First-principles data

crystal & space group & case & functional & remark & result & experiment \\
\hline
tetragonal CuNiHf & I4mm & - & WC & - & density of states within about 0.2 eV of the Fermi energy 0.393 states/eV per atom; average electron speed at the Fermi level 4.835 10⁵ m/s & - \\
orthorhombic ZnSnMg2O4 & Pmm2 & - & PBEsol+D3 & - & calculated minimum direct band gap 1.660 eV & - \\
tetragonal SnScAl2 & P4/mmm & - & DFT (r2SCAN) & - & density 4.712 g/cm³; mean nearest-neighbour distance 3.003 Å; unit cell dimension a 4.253 Å; unit-cell parameter c 4.240 Å; average distance from the Al site to its 12 nearest neighbors 3.004 Å & - \\
cubic CaF2 & - & +2.25% [110]/[001] shear strain & AM05 & - & strain energy per atom 0.690 meV per atom; tangential stress 0.736 GPa & - \\
tetragonal TiBaN2 & P4/nmm & - & DFT-LDA & doubtful & directional harmonic mean hole mass ⟨1/m_h*⟩⁻¹ 0.691 mₑ & - \\
ScHfMo4 & F-43m & at 10 GPa & DFT (r2SCAN) & without LO-TO splitting & ω_max(Γ) 354 1/cm & - \\
CuAl2-type NiTa2 & - & (001) in-plane biaxial strain of -1.5% & r²SCAN+SOC & - & density of states within about 0.2 eV of the Fermi energy 0.894 states/eV per atom; strain energy per atom 10.34 meV per atom; mean in-plane stress σ_∥ (positive = tensile) -7.266 GPa & - \\
monoclinic TiZr3P2Te4 & Pm & - & rVV10 & without LO-TO splitting & ω_max(Γ) 351 1/cm & - \\
hexagonal SnSTe & P6_3mc & +2% [1-100] uniaxial strain & HSE06+D3(BJ) & - & calculated energy gap 0.00 eV & - \\
orthorhombic Sr6SiGeO2 & Imm2 & 2 GPa & DFT-LDA & - & mean atomic volume 23.2 Å3/atom & - \\
SnTiO3 & P21/m & - & PET-MAD-S 1.6 (machine-learned potential) & - & incompressibility 35 GPa & SnTiO3 (R-3): bulk modulus 23 GPa (synchrotron powder diffraction in a diamond anvil cell to 19 GPa) \\
hexagonal Ni2YGe & P6_3/mmc & - & DFT (r2SCAN) & doubtful: two programs disagree under PBEsol & unit-cell parameter c 9.130 Å & - \\